DFT results

| compound | symmetry | system | observed | functional | remark | volume per atom [Å3/atom] |
|---|---|---|---|---|---|---|
| AgCuAl2S4 | I-42m, tetragonal | - | - | r2SCAN meta-GGA | - | 20 |
| CV2 | P-3m1, trigonal | - | CV2 (Pbcn): volume 10.99 Å³/atom (diffraction) | HISS | - | 10 |
| Cu2SiS2Se | Imm2, orthorhombic | - | - | SevenNet-0 (machine-learned potential) | - | 19 |
| YTeH | P-6m2 | -1.2% uniaxial strain along [0001] | - | GGA-PBEsol | - | 19 |
| Mo5RuAgAl | Pmm2 | - | - | rev-vdW-DF2 | - | 15 |
| HfZrSn2Se8 | P-1, triclinic | - | - | vdW-DF2 | - | 29 |
| RbBa2TlI6 | R3 | - | - | r2SCAN+SOC | - | 54 |
| Ca5B3O9F | Cm, monoclinic | uniaxially strained by +1.5% along [010] | unstrained Ca5B3O9F (Cm): volume 12.59 Å³/atom (diffraction) | r2SCAN meta-GGA | - | 13 |
| Hf3S5Te | R3, rhombohedral | - | - | rev-vdW-DF2 | - | 24 |
| Ga3AlNAs3 | Pm, monoclinic | +1% equibiaxial strain in (001) | - | r2SCAN meta-GGA | - | 19 |
| tetraindium triselenide | R-3m, rhombohedral | - | - | PET-MAD-S 1.6 (machine-learned potential) | - | 26 |
| Rb2NbSeCl5 | I4mm, tetragonal | at 6 gigapascals | - | r2SCAN meta-GGA | - | 24 |
| VFe3Se4 | P-43m | - | - | r2SCAN meta-GGA | doubtful | 22 |
| TiRh4 | I4/m, tetragonal | - | - | GGA-PBEsol | - | 14 |
| Ta2Se3 | P21/m, monoclinic | - | - | HSE06 hybrid DFT | - | 20 |
| ScSb2Se2S2Br | C2/m, monoclinic | uniaxially strained by -1% along [010] | - | HSE06+D3(BJ) | - | 23 |
| BaSrMg | F-43m, cubic | - | - | PET-MAD-S 1.6 (machine-learned potential) | - | 54 |
| strontium aluminum niobate | I4/m, tetragonal | uniaxially strained by -2.4% along [110] | - | r2SCAN meta-GGA | doubtful | 12 |
| InAl3P2Sb2 | P3m1, trigonal | - | - | r2SCAN meta-GGA | - | 26 |
| Ag4Zn2Ge | Cmmm, orthorhombic | - | - | r2SCAN meta-GGA | - | 17 |
| MgPtPdGa | Pmmm, orthorhombic | - | - | r2SCAN meta-GGA | - | 15 |
| Co3IrSb4TeSe3 | R3, rhombohedral | - | - | PET-OMat-S (machine-learned potential) | - | 19 |
| RhPt2Sn | P4/mmm, tetragonal | - | - | optB88-vdW | - | 17 |
| CoAuSn4 | P4/mmm, tetragonal | - | - | r2SCAN meta-GGA | - | 22 |
| Ba2Co3IrAs4 | C222, orthorhombic | - | - | HSE06 hybrid DFT | doubtful | 21 |
| Zn4SSe3 | R3m, rhombohedral | - | - | r2SCAN meta-GGA | - | 22 |
| Ba4ZnCd | Cmmm, orthorhombic | - | - | GGA-PBEsol | - | 42 |
| dicopper selenide | Pn-3m, cubic | - | Cu2Se (F-43m): volume 16.60 Å³/atom (diffraction) | DFT-LDA | - | 22 |
| YAu2Al | Fm-3m, cubic | - | - | PET-MAD-S 1.6 (machine-learned potential) | - | 20 |
| RbNaZnO2 | C2/c, monoclinic | - | - | r2SCAN meta-GGA | - | 16 |
| In6NP2As3 | P3m1, trigonal | -1% equibiaxial strain in (0001) | - | r2SCAN meta-GGA | - | 25 |
| K2PbGeBr6 | R3, rhombohedral | at 6 gigapascals | - | MS-B86bl | - | 30 |